First-principles data

Within PET-OMAD-S (machine-learned potential), LaLiSi [P63/mmc, no. 194] is found to have an elastic modulus C44 of 37.65 GPa, a νH of 0.244, a polycrystalline longitudinal sound velocity of 4.684 km/s, an isotropic aggregate VS of 2.725 km/s and a θD from elastic constants of 322.0 K.
Within SevenNet-0 (machine-learned potential), Nb3ZrN4 [P-6m2, no. 187] is found to have an elastic modulus C44 of 128.2 GPa, a νH of 0.357, a polycrystalline longitudinal sound velocity of 7.417 km/s, an isotropic aggregate VS of 3.494 km/s and a θD from elastic constants of 523.2 K.
Within MACE-MPA-0 (machine-learned potential), TiAgCuAl [P4mm, no. 99] is found to have an elastic modulus C44 of 81.62 GPa, a νH of 0.320, a polycrystalline longitudinal sound velocity of 5.281 km/s, an isotropic aggregate VS of 2.719 km/s and a θD from elastic constants of 365.2 K.
Within PET-OMAD-S (machine-learned potential), Sc2AlC2 [I4/mmm] is found to have an elastic modulus C44 of 85.09 GPa, a νH of 0.193, a polycrystalline longitudinal sound velocity of 8.623 km/s, an isotropic aggregate VS of 5.321 km/s and a θD from elastic constants of 733.5 K.
Within DFT-LDA, rock-salt calcia [Fm-3m, no. 225] is found to have an elastic modulus C44 of 81.26 GPa, a νH of 0.223, a polycrystalline longitudinal sound velocity of 8.337 km/s, an isotropic aggregate VS of 4.981 km/s and a θD from elastic constants of 697.0 K. Experimentally, it has a C44 of 80.6 GPa (298 K, quoted from Dragoo and Spain), a Poisson's ratio of 0.23, a longitudinal speed of sound of 8.118 km/s (rock salt, 298 K, Hill average of single-crystal constants, ultrasonic pulse), a transverse speed of sound of 4.88 km/s (rock salt, polycrystal) and a Debye temperature of 673 K (298 K, from elastic constants, sound velocities).
2H-SiGe (+2.4% biaxial strain in the (0001) plane) was studied in DFT (PBEsol), where its elastic modulus C44 equals 43.52 GPa, its ΔE vs. the undeformed cell equals 14.34 meV/atom, its ⟨σ∥⟩ (tension positive) equals 4.368 GPa, its νH equals 0.189, its polycrystalline longitudinal sound velocity equals 6.020 km/s and its isotropic aggregate VS equals 3.728 km/s.
B2 ZrRu was studied in DFT (PBEsol), where its elastic modulus C44 equals 68.26 GPa, its νH equals 0.313, its polycrystalline longitudinal sound velocity equals 5.754 km/s, its isotropic aggregate VS equals 3.002 km/s and its θD from elastic constants equals 389.8 K.
strontium nitride chloride (Sr2NCl) [R-3m, no. 166] was studied in PET-OMAD-S (machine-learned potential), where its elastic modulus C44 equals 28.80 GPa, its νH equals 0.248, its polycrystalline longitudinal sound velocity equals 4.688 km/s, its isotropic aggregate VS equals 2.712 km/s and its θD from elastic constants equals 318.3 K.
Within DFT-LDA, rock-salt NbC [Fm-3m] (at 6 GPa) is found to have an elastic modulus C44 of 190.1 GPa, a νH of 0.227, a polycrystalline longitudinal sound velocity of 9.109 km/s, an isotropic aggregate VS of 5.411 km/s and a θD from elastic constants of 810.9 K. Measurements on NbC (NaCl type, Fm-3m) at ambient pressure find a Debye temperature of 740 K (from elastic constants). Measurements on NbC (fcc, Fm-3m) at ambient pressure find a Poisson's ratio of 0.21. Measurements on NbC (rock salt, Fm-3m) at ambient pressure find a C44 of 150 GPa (single crystal).
half-Heusler MgCuBi was studied in DFT (PBEsol), where its elastic modulus C44 equals 36.23 GPa, its νH equals 0.283, its polycrystalline longitudinal sound velocity equals 3.736 km/s, its isotropic aggregate VS equals 2.055 km/s and its θD from elastic constants equals 246.3 K.
B2 YZn was studied in DFT (PBEsol), where its elastic modulus C44 equals 46.98 GPa, its directionally averaged bare plasma frequency equals 4.168 eV, its bulk resistivity × MFP, directional mean equals 10.04 10⁻¹⁶ Ω m², its νH equals 0.277, its polycrystalline longitudinal sound velocity equals 4.394 km/s and its isotropic aggregate VS equals 2.441 km/s. When it is measured, the C44 is 47.3 GPa (single crystal, single-crystal measurement).
AlBPSb [P3m1] was studied in PET-MAD-S 1.6 (machine-learned potential), where its elastic modulus C44 equals 39.63 GPa, its νH equals 0.236, its empirical Vickers hardness estimate equals 8.360 GPa, its polycrystalline longitudinal sound velocity equals 6.291 km/s, its isotropic aggregate VS equals 3.696 km/s and its θD from elastic constants equals 453.0 K.
Within PET-OMAD-S (machine-learned potential), HgCdTe2 [P-4m2, no. 115] is found to have an elastic modulus C44 of 17.17 GPa, a νH of 0.370, a polycrystalline longitudinal sound velocity of 2.806 km/s, an isotropic aggregate VS of 1.274 km/s and a θD from elastic constants of 131.5 K.
epsilon-TiH2 [I4/mmm] was studied in PET-OMAD-S (machine-learned potential), where its elastic modulus C44 equals 25.20 GPa, its νH equals 0.438, its polycrystalline longitudinal sound velocity equals 6.404 km/s, its isotropic aggregate VS equals 2.130 km/s and its θD from elastic constants equals 378.0 K.
Within SevenNet-l3i5 (machine-learned potential), TiW3Al2C2 [P3m1, no. 156] is found to have an elastic modulus C44 of 61.50 GPa, a νH of 0.343, a polycrystalline longitudinal sound velocity of 5.046 km/s, an isotropic aggregate VS of 2.468 km/s and a θD from elastic constants of 346.4 K.
Within DFT (PBE), rock-salt HfN [Fm-3m] is found to have an elastic modulus C44 of 118.0 GPa, a νH of 0.262, a polycrystalline longitudinal sound velocity of 5.968 km/s, an isotropic aggregate VS of 3.387 km/s and a θD from elastic constants of 492.3 K. Experiment gives it a C44 of 150 GPa (295 K, neutron scattering), a Poisson's ratio of 0.28 (sound velocity) and a Debye temperature of 291 K (NaCl type, 298 K, diffraction, X-ray Debye-Waller factors).